Benchmark for CsSmCdTe3 (Cmcm)

Density: calculated: r2SCAN meta-GGA 5.49 g/cm³; HSEsol 5.75 g/cm³; r²SCAN+rVV10 5.69 g/cm³; DFT (PBE) 5.37 g/cm³; HSE06+D3 6.05 g/cm³ | measured: 5.689 g/cm³ (orthorhombic, X-ray density)
Volume: calculated: DFT (PBE) 40.1 Å³/atom; HSE06+D3 35.6 Å³/atom; r²SCAN+rVV10 37.7 Å³/atom; HSEsol 37.46 Å³/atom; r2SCAN meta-GGA 39.26 Å³/atom | measured: 37.87 Å³/atom (293 K, diffraction)